Simulation summary

crystal & symmetry & case & experiment & theory & volume [Å³/atom] \\
\hline
As2Ca2Cd2S & R-3m & - & - & r2SCAN+rVV10 & 24 \\
CaO3Po & R-3 & - & - & DFT (r2SCAN) & 15 \\
Th2Zn17-type Co17Y2 & - & - & - & DFT (r2SCAN) & 13 \\
B13Li2Sr & Cmmm & - & - & DFT (r2SCAN) & 9 \\
ordered MgSe0.2S0.8 & R3m & - & - & DFT (r2SCAN) & 18 \\
B11 CuTi & - & - & volume = 14.22 Å³/atom (diffraction) & DFT (r2SCAN) & 14 \\
LaO12RbSi2Te2 & P-3 & - & - & r2SCAN+rVV10 & 14 \\
Ca3N3Th & Pm-3m & - & - & r2SCAN+rVV10 & 18 \\
AsCs5Mo4O16 & P-1 & treated as non-magnetic & - & DFT (r2SCAN) & 21 \\
CrP4Si2 & R3m & - & - & DFT (r2SCAN) & 19 \\
As6Ba2O24Zn7 & P-3 & - & - & DFT (r2SCAN) & 15 \\
Cu15HgLaO64Sr39 & C2 & - & - & r2SCAN+U & 14 \\
barium metaborate & C2/c & - & BaB2O4 (R3c): volume = 13.72 Å³/atom (298 K, diffraction) & r2SCAN+rVV10 & 14 \\
KLa2Y2In2N3 & R-3m & - & - & DFT (r2SCAN) & 23 \\
CaGeAs & P21/c & - & - & r2SCAN+rVV10 & 24 \\
In2Se5Zn2 & P-3m1 & treated as non-magnetic & - & r2SCAN+rVV10 & 25 \\